DFT results

Compound & Symmetry & Case & Theory & Volume per atom [Å^3/atom] & expt. \\
\hline
Hf2Co & I4/mcm & - & r2SCAN meta-GGA & 17.8 & - \\
rhombohedral ordered Ba$_{0.5}$Sr$_{0.5}$SeO$_{3}$ & R-3 & - & rMS-RPBEl & 19.4 & - \\
LaIr & R-3m & - & optB88-vdW & 29.1 & - \\
GaSeI & C2/m & - & HSE06+D3 & 33.6 & - \\
La$_2$Ni$_8$PtSi & Immm & - & HSE06 hybrid DFT & 14.5 & - \\
CaPd2Sn & C2/m & - & HISS & 21.4 & - \\
SnGe$_3$ & Cm & - & PET-OMat-S (machine-learned potential) & 26.9 & - \\
Sn$_7$Ge$_4$Si & P3m1 & - & DFT (PBEsol) & 29.4 & - \\
CoAl$_4$ & I4/m & - & EAM (force field) & 15.5 & - \\
SrPt$_2$ZnAl & I$\bar{4}$m2 & - & HSE03 & 20.0 & - \\
MgTiCu$_4$In$_2$ & P4/mmm & - & PET-OMat-S (machine-learned potential) & 15.6 & - \\
TaHfSi & Fmmm & - & PET-OMAD-S (machine-learned potential) & 16.9 & - \\
Sc$_3$In$_2$GaN$_6$ & P3m1 & - & PET-OMat-S (machine-learned potential) & 14.6 & - \\
Mg$_4$PdAl & I422 & - & r2SCAN meta-GGA & 19.5 & - \\
BaHfN$_2$ & I$\bar{4}$2d & - & PET-MAD-S 1.6 (machine-learned potential) & 19.0 & - \\
Mn$_3$W$_3$Si$_2$ & R32 & - & r2SCAN meta-GGA & 12.8 & - \\
RaSrPd$_2$O$_6$ & P3m1 & - & PET-MAD-S 1.6 (machine-learned potential) & 14.6 & - \\
BaMgAl & I4/mmm & +2% axial strain in the [110] direction & HSEsol & 31.5 & - \\
Zn$_5$S$_4$Se & R3m & - & r2SCAN meta-GGA & 20.2 & - \\
Au$_2$HgSnSeTe$_3$ & Cm & - & HSE06 hybrid DFT & 31.8 & - \\
Nb$_4$W & P$\bar{1}$ & - & HSE06 hybrid DFT & 17.4 & - \\
cadmium orthosilicate & I4/mmm & - & HSE06 hybrid DFT & 10.4 & - \\
AuAlSSe & I2$_1$2$_1$2$_1$ & - & PET-MAD-S 1.6 (machine-learned potential) & 22.3 & - \\
Na$_4$Ag$_2$Br$_3$Cl$_3$ & Amm2 & - & r2SCAN meta-GGA & 23.6 & - \\
K$_2$InTlI$_6$ & R3 & - & DFT-LDA & 40.8 & - \\
rock-salt BaSe & Fm-3m & - & GAM & 38.6 & volume = 35.94 Å³/atom (diffraction) \\
Hf$_2$RhNiCu$_2$Al$_2$ & P$\bar{4}$m2 & - & HSE12s & 14.8 & - \\
Cd$_3$Hg$_2$Se$_5$ & I$\bar{4}$m2 & -2% axial strain in the [100] direction & HSE06 hybrid DFT & 29.0 & - \\
GaAlP2 & R3m & - & DFT (PBEsol) & 20.3 & - \\
ScNbRu$_4$ & F$\bar{4}$3m & - & DFT (PBEsol) & 15.5 & - \\
LaAg$_2$GeSi & I4mm & -1.2% equibiaxial strain in (001) & DFT (PBEsol) & 19.4 & - \\
AuCuInGaTe2Se2 & P1 & - & DFT (PBEsol) & 26.7 & - \\